Calculated properties

Formula & Space group & Case & Method & Remark & Result & experiment \\
\hline
YAlN2 & P3m1 & +1.5% biaxial strain in the (0001) plane & PBEsol+SOC & - & calculated band gap 1.8 eV & - \\
NaHF2 & I4/mcm & - & DFT-PBEsol & - & lowest optical phonon at the zone centre (negative if imaginary) 98.16 cm⁻¹ & - \\
La3ScN & Pm-3m & - & LDA+SOC & doubtful: it includes the strain energy of another functional's geometry & energy of formation -0.6 eV per atom & - \\
Cs2RbCl3 & P-3m1 & - & DFT-PBEsol & - & calculated band gap 5.1 eV & - \\
WMoC & R3m & - & PW91 & - & volume 13 Å³ per atom & - \\
rocksalt MgS & Fm-3m & -1% equibiaxial strain in (001) & GW (G0W0@PBE) & - & calculated smallest direct gap 5.358 eV & - \\
c-BAs & - & +1.5% equibiaxial strain in (001) & hybrid DFT (HSE06) & - & calculated band gap 1.6 eV & unstrained BAs (zincblende, F-43m): band gap = 1.82 eV \\
Al2PAs & P-4m2 & +4.5% biaxial strain in the (001) plane, other dimensions held & HSEsol & - & calculated smallest direct gap 1.947 eV & - \\
L12 Pt3In & Pm-3m & - & DFT-PBEsol & - & electron-phonon coupling constant λ 0.395; electrons' mean free path at 300 K 5.749 nm & - \\
BN & P-6m2 & -3% equibiaxial strain in (0001) & rev-vdW-DF2 & - & elastic constant C11 1069 GPa; elastic constant C12 324.3 GPa; elastic constant C13 17.25 GPa; elastic constant C33 38.45 GPa; elastic constant C44 -12.77 GPa & - \\
Cs4ICl3 & Im-3m & - & DFT-PBE & - & bulk modulus 18 GPa & - \\
cubic Rb2S & - & - & DFT-PBE & - & volume 40 Å³ per atom & volume = 37.31 Å³/atom (diffraction) \\
rocksalt SrSe & - & - & DFT-PBEsol & - & bulk modulus 46 GPa & bulk modulus = 46.7 GPa (298 K, isothermal) \\
Be & P63/mmc & at 10 GPa & DFT-PBEsol & without LO-TO splitting & top optical phonon 763 cm⁻¹ & - \\
LiBC & P6_3/mmc & -0.5% [1-100] uniaxial strain & DFT-PBEsol & - & longitudinal speed of sound in a polycrystal 12.46 km/s; transverse speed of sound in a polycrystal 7.882 km/s; elastic Debye temperature 1320 K & - \\
D022 NbAl3 & I4/mmm & +1% uniaxial strain along [110] & DFT-PBEsol & doubtful & electron-phonon coupling constant λ 0.067; electrons' mean free path at 300 K 42.65 nm & - \\